DFT results

SrNiZnGa (R3m), using the SrAgZnGa cell parameters | MACE-MPA-0 (machine-learned potential) (remark: without LO-TO splitting) | highest optical phonon frequency at Γ 160 cm-1
KLaTi2O6 (C2/m), +1% uniaxial strain parallel to [010] | r²SCAN (remark: without LO-TO splitting) | highest optical phonon frequency at Γ 836 cm-1
anatase (titanium dioxide), +1.5% shear deformation between [001] and [100] | r2SCAN+D3(BJ)-ATM (remark: without LO-TO splitting) | highest optical phonon frequency at Γ 636 cm-1 [measured: unstrained TiO2 (anatase, I41/amd): highest zone-centre phonon = 639 cm⁻¹ (powder, Raman)]
RbAu3Se2 (P-3m1) | r²SCAN (remark: without LO-TO splitting) | highest optical phonon frequency at Γ 242 cm-1